First-principles data

## Ba<sub>3</sub>TiO<sub>6</sub> [I4/mcm, No. 140]
r²SCAN results
bulk modulus K: 72 GPa

## NaSr3AlAs2Se2 [P2/m]
r²SCAN+rVV10 results
magnetization M: 0.00 μ_B/atom

## SnNi [P2<sub>1</sub>3, No. 198], spin polarization neglected
r²SCAN results
average volume per atom: 16.1 A^3/atom
measured: SnNi (P63/mmc): volume 18.18 Å³/atom (diffraction)

## Fe<sub>3</sub>MnAs<sub>4</sub>(10-1) surface [Pm, No. 6], slab: large
RPBE results
ΔE_H (RPBE): -0.27 eV
ΔE_S (RPBE): -0.79 eV
ΔE_H* − ΔE_S* (RPBE): 0.53 eV

## antiperovskite InFe<sub>3</sub>N [Pm-3m, No. 221]
r²SCAN results
heat of formation: 0.04 eV atom⁻¹

## Al<sub>5</sub>PtTi [P4/mmm, No. 123]
r²SCAN results
theoretical density: 5.50 g/cc
E<sub>compound</sub> − E<sub>competing</sub> phases: 80 meV/atom
cohesive energy per atom: 4.64 eV atom⁻¹
N(E<sub>F</sub>): 0.40 per eV per atom

## Zr<sub>6</sub>Hf<sub>5</sub>N<sub>15</sub> [C2/m, No. 12]
r²SCAN results
heat of formation: -1.74 eV atom⁻¹

## AlYSr<sub>2</sub>O<sub>5</sub> [Imma, No. 74]
r²SCAN results
average volume per atom: 14.9 A^3/atom

## MoNb<sub>11</sub>Ga<sub>3</sub>MnO<sub>36</sub> [P1, No. 1]
r²SCAN results
remark: the magnetic order is undecided
magnetization M: 0.10 μ_B/atom

## Na3SbO4 [P2/c], (010) surface
r²SCAN results
surface formation energy: 0.71 J/m²

## LaTl<sub>2</sub>P<sub>2</sub>S<sub>7</sub> [C2/m, No. 12]
G0W0@r²SCAN results
theoretical QP gap at the G0W0 level: 3.74 eV

## Ti<sub>2</sub>ThO<sub>6</sub> [P-31m, No. 162]
r²SCAN results
heat of formation: -3.60 eV atom⁻¹
measured: Ti2ThO6 (brannerite, C2/m): formation enthalpy -3095 kJ/mol (drop solution calorimetry)

## CuGa3TeS4 [P1]
r²SCAN results
heat of formation: -0.67 eV atom⁻¹

## Ti<sub>4</sub>NaS<sub>8</sub> [F-43m, No. 216]
r²SCAN results
theoretical bandgap energy: 0.00 eV

## Ti<sub>7</sub>Sr<sub>5</sub>O<sub>19</sub> [Pmma, No. 51]
r²SCAN+U results
theoretical bandgap energy: 1.70 eV

## ScMgLiTeO<sub>6</sub> [R3, No. 146]
r²SCAN results
G: 69 GPa
Young's modulus (Y): 174 GPa

## Al<sub>13</sub>Ti<sub>2</sub>Sc<sub>5</sub> [P4/mmm, No. 123]
r²SCAN results
G: 65 GPa
Young's modulus (Y): 158 GPa

## Al<sub>4</sub>InTl<sub>3</sub>Na<sub>4</sub>K<sub>4</sub>F<sub>24</sub> [P-42m, No. 111]
r²SCAN+rVV10 results
theoretical density: 4.73 g/cc
E<sub>compound</sub> − E<sub>competing</sub> phases: 9 meV/atom
cohesive energy per atom: 4.60 eV atom⁻¹

## Al<sub>3</sub>ScSiC<sub>4</sub> [P3m1, No. 156]
r²SCAN results
heat of formation: -0.39 eV atom⁻¹

## SnCuNaTeSe(101) surface [Pnma, No. 62]
r²SCAN results
IP: 3.59 eV

## tetragonal Na<sub>3</sub>PS<sub>4</sub>
HSE results
magnetization M: 0.00 μ_B/atom

## CuGeSiP<sub>3</sub> [Cc, No. 9]
the study of doping limits (r²SCAN, against HSE06's band edges) results
E<sub>pin</sub>(p-type) − E<sub>VBM</sub>: -0.51 eV
n-type pinning energy below the CBM: -0.29 eV

## BeZn<sub>2</sub>MgTe<sub>4</sub> [I-4, No. 82]
r²SCAN+rVV10 results
theoretical bandgap energy: 2.40 eV

## SnInCuPtIrHf<sub>3</sub>Sb [P3m1, No. 156]
r²SCAN results
G: 73 GPa
Young's modulus (Y): 187 GPa